vacancy-ordered double perovskite cesium titanium(IV) chloride, +1.6% biaxial strain in the (001) plane by r2SCAN -> volume 31 Å³/atom; vs experimental value: unstrained Cs2TiCl6 (Fm-3m): volume 29.64 Å³/atom (diffraction)
wurtzite AlN (space group P63mc), at 6 GPa by GW (G0W0@PBE) -> computed smallest direct gap 5.926 eV; vs experimental value: AlN (P63mc) at ambient pressure: band gap 6.1 eV (direct)
zinc monoselenide, +2% uniaxial strain along [001] by PBEsol -> mean electron effective mass 0.09 m_e; vs experimental value: unstrained ZnSe (cubic, F-43m): electron mass 0.16 m_e
CaPd$_2$P$_2$ (space group I4/mmm, no. 139) by r2SCAN -> volume 17 Å³/atom